Simulation summary

Co4Nb2O9 in P-3c1 / revPBE / lattice parameter a 5.178 angstrom / unit cell dimension c 14.398 angstrom; vs experimental value: a = 5.168, c = 14.127 Å (corundum-type trigonal, 300 K, X-ray powder diffraction)